First-principles data

At the DFT-HSE06 level, rhombohedral KS2Sc in R-3m, no. 166 shows a calculated max. energy gap near EF of 2.822 eV and a calculated HOMO-LUMO gap of 2.822 eV.
At the DFT-HSE06 level, a slab model of the (100) surface of LaPdSb2 (approx. thickness 9 Å, Bi instead of the outermost Sb) shows an E_vac − EF of 3.7 eV.
At the r2SCAN+rVV10 level, a neutral Co monovacancy (VCo) (site 6 of 6) in monoclinic Co3Cu2 in Cm, no. 8 (30-site supercell, μ_Cu at the Cu-rich limit) (remark: doubtful: it includes the strain energy of another functional's geometry) shows a formation energy of 1.6 eV.
According to DFT-HSE06, orthorhombic F18Ge2SnSr3 in Immm, no. 71 has a crystal density of 3.073 g/cm³, an avg. NN distance rNN of 1.921 Å, an a of 6.033 Å, a lattice parameter b of 8.570 Å, a lattice constant c of 18.16 Å and a mean Sn–neighbor distance (6 nearest neighbors) of 1.964 Å.
According to DD-RSH-CAM, a S dopant on an O site (SO) (3-fold site) in glaserite-type K3Mo2NaO8 in P-3m1, no. 164 (on 1 of 24 sublattice sites) has a calculated max. energy gap near EF of 7.027 eV and a calculated HOMO-LUMO gap of 7.027 eV.
According to DFT-PBEsol, a Hf dopant on a Cr site (HfCr) in cubic chromium(III) nitride (6.25% Hf substitution) (remark: not the ground state) has an a of 4.099 Å, an average of the 6 shortest interatomic distances from the doping site of 2.128 Å and a relative change in volume per atom of 3.484 %.
At the optB88-vdW level, an ultrathin sheet of trigonal SiTe3Y in P-31m, no. 162 (3 layers thick) shows an ionisation energy of 5.8 eV.
According to r2SCAN+rVV10, Zr6RhBi2 in P-62m has an electronic DOS in a window of about ±0.4 eV centered on the Fermi energy of 0.755 states/eV per atom.
According to DFT (LDA), the (11-20) facet of rhombohedral zinc monoselenide in R3m, no. 160 (film 4.0 angstroms in thickness) has a CBM depth below vacuum of 3.3 eV. As measured, ZnSe (F-43m) has an electron affinity of 3.9 eV.
According to PET-OMat-S (machine-learned potential), a Zn dopant on an Al site (ZnAl) (site 2 of 2) in rhombohedral AlAs3Ga2 in R3, no. 146 (on 1 of 4 sublattice sites) has an energy of substitution of 0.8 eV.
At the DFT-r2SCAN level, a Ge dopant on an Al site (GeAl) (site 5 of 8) in monoclinic ordered AlAs0.875Sb0.125 in Cm, no. 8 (on 1 of 16 sublattice sites) shows a calculated max. energy gap near EF of 0.813 eV and a calculated HOMO-LUMO gap of 0.000 eV.
According to DFT-PBEsol, Y3AuZn2 in P-3m1 (remark: without LO-TO splitting) has a highest optical phonon frequency at Γ of 164 cm-1.
According to PBE0-1/3, Ru substituting for Tc in TcCl3 in R-3m (1 in 6) (remark: doubtful: the cells may be in different spin or electronic states, so their differences needn't come from the stated change) has a calculated max. energy gap near EF of 2.937 eV, a calculated HOMO-LUMO gap of 2.937 eV and a maximum atom-resolved spin moment of 1.502 μ_B.
At the DFT-PBEsol level, a Ni dopant on an Ir site (NiIr) in tetragonal Ir2NbTiY in I-4m2, no. 119 (on 1 of 10 sublattice sites) shows an energy of substitution of 1.2 eV.
At the r2SCAN+rVV10 level, TaRh4 in I4/mmm shows a cell volume per atom of 14 Å³ per atom.
At the DFT-HSE06 level, rhombohedral Ca4IrO6 in R-3c, no. 167 shows a calculated HOMO-LUMO gap of 0.987 eV and a maximum atom-resolved spin moment of 0.688 μ_B. In the lab, Ca4IrO6 (R-3c) shows an ordered moment of 0.42 μB (for Ir, taking the moments' arrangement from a calculation, at 4 K, by neutron diffraction, on a powder).